Na2ScSbSe4 (P2/m) by r2SCAN meta-GGA → cell volume per atom 24.5 Å^3/atom
Al2Cu (I41/amd) by EAM (force field) → cell volume per atom 14.8 Å^3/atom [experiment: Al2Cu (I4/mcm): volume 14.96 Å³/atom (diffraction)]
NaPbTiBiO6 (F-43m) by WC → cell volume per atom 13.0 Å^3/atom
NbMo2CrN2 (P4mm) by SevenNet-0 (machine-learned potential) → cell volume per atom 12.1 Å^3/atom
Ag9Au (P4/m) by r2SCAN meta-GGA → cell volume per atom 17.3 Å^3/atom
cubic SrTiO3 (Pm-3m) by r2SCAN meta-GGA → cell volume per atom 12.0 Å^3/atom [experiment: volume 11.85 Å³/atom (diffraction)]
Ge5Si2 (R3m) by GFN1-xTB (tight binding) → cell volume per atom 23.6 Å^3/atom
TbMn4Au (F-43m) by SevenNet-0 (machine-learned potential) (remark: not the ground state) → cell volume per atom 14.9 Å^3/atom
MgAlSc8Cd2Zn4 (P2/m) by DFT (PBEsol) → cell volume per atom 19.5 Å^3/atom
Cs2PbCl4 (C2/m) by WC → cell volume per atom 33.7 Å^3/atom
NbW2Mo4 (C2/m), at a pressure of 4 GPa by DFT (PBEsol) → cell volume per atom 15.5 Å^3/atom
LaN2 (Fm-3m) by DFT-LDA → cell volume per atom 15.5 Å^3/atom